Calculated properties

Crystal & Symmetry & System & Theory & Calculated Eg (direct) [eV] & observed \\
\hline
Sc₄GaN₅ & Imm2 & - & M06-SX & 4.103 & - \\
BiLi₂NaBr₆ & R-3 & - & GGA-PBEsol & 3.453 & - \\
GaAuS₂ & R-3m & same cell size and shape as AuAlS₂ & HSE06 hybrid DFT & 2.426 & - \\
BiNaKRb & F-43m & - & PBE0 & 1.158 & - \\
Cd₂YAsO₆ & R3 & same cell size and shape as YCd₂SbO₆ & HSE06 hybrid DFT & 2.992 & - \\
Ge₂Si & P-3m1 & (0001) in-plane biaxial strain of +0.75% & PBEsol+SOC & 0.238 & - \\
GaNaAs & C2/m & under +3.38% shear between [001] and [010] & r2SCAN meta-GGA & 0.735 & - \\
LiF (lithium fluoride) & P6₃/mmc & - & HSE06 hybrid DFT & 9.881 & LiF (Fm-3m): band gap = 14.2 eV \\